At the GGA-PBEsol level, the gallium nitride GaN in P63/mmc, #194 shows an average volume per atom of 9.6 Å3/atom. In experiments on GaN (P63mc), the volume is 11.52 Å³/atom (diffraction). At the GGA-PBE level, the tantalum tungsten oxide TaWO4 in Cmmm, #65 shows an average volume per atom of 11.6 Å3/atom. According to PBE+D3(BJ), cubic BaCl2 has an average volume per atom of 32.2 Å3/atom. In experiments on it, the volume is 32.95 Å³/atom (diffraction). According to PET-MAD-S 1.6 (machine-learned potential), beta-TaNO in P21/c (-3% biaxial strain in the (001) plane) has an average volume per atom of 10.3 Å3/atom. In experiments on unstrained TaNO (P21/c), the volume is 10.66 Å³/atom (diffraction). At the GGA-PBEsol level, the lanthanum yttrium oxide LaYO3 in P3m1, #156 (at p = 5 GPa) shows an average volume per atom of 14.1 Å3/atom. According to GGA-PBEsol, Li2TaNbO6 in C2 (+1% uniaxial strain along [001]) has an average volume per atom of 12.0 Å3/atom. According to GGA-PBEsol, the lanthanum yttrium gallium oxide LaYGa2O6 in P4/mmm, #123 (at p = 6 GPa) has an average volume per atom of 10.9 Å3/atom. According to DFT-LDA, GeSiC2 in P-4m2 has an average volume per atom of 10.9 Å3/atom.